With HSE12s, we obtain for cubic CaMnO3 (remark: not the ground state) a largest spin moment on one atom of 2.693 μB. Experiment gives CaMnO3 (orthorhombic perovskite, Pnma) an ordered moment of 2.75 μB (for Mn).

With DFT-LDA, we obtain for CuScSe2 (R-3m, no. 166) an electron effective mass of 0.70 electron masses.

Calculations on C4H5NO4S (P-1) (+3% biaxial strain in the (001) plane) with r²SCAN+rVV10 yield a volume of 10 Å³ per atom. Experimentally, unstrained C4H5NO4S (P-1) has a volume of 10.29 Å³/atom (150 K, diffraction).

With DFT (r2SCAN), we obtain for CoFe3Ir4Sr8 (R3m, no. 160) (fixed Sr8Ir4CoPt3 cell) a density of states within about 0.4 eV of the Fermi level of 0.714 states/eV per atom, a spin polarisation near the Fermi level of -31.33 % and a largest spin moment on one atom of 2.943 μB.

With PET-OMat-S (machine-learned potential), we obtain for Rh3Te4 (C2/m, no. 12) a volume of 22 Å³ per atom.

With PET-OMAD-S (machine-learned potential), we obtain for CsMg2Rb3Sn2 (Pm, no. 6) a shear modulus (Hill average) of 7.00 GPa, a Young's modulus (Hill average) of 17.64 GPa, a Poisson's ratio (Hill average) of 0.259, a longitudinal speed of sound in a polycrystal of 2.556 km/s, a transverse speed of sound in a polycrystal of 1.457 km/s and an elastic Debye temperature of 138.2 K.

With DFT-LDA, we obtain for YAu3Si2 (P6/mmm) a lowest optical phonon at the zone centre (negative if imaginary) of -58.12 cm⁻¹.

Calculations on ordered Cd0.75Zn0.25Se (P-43m, no. 215) (fixed Cd3ZnS4 cell) with DFT (PBEsol) yield a theoretical band gap of 1.0 eV.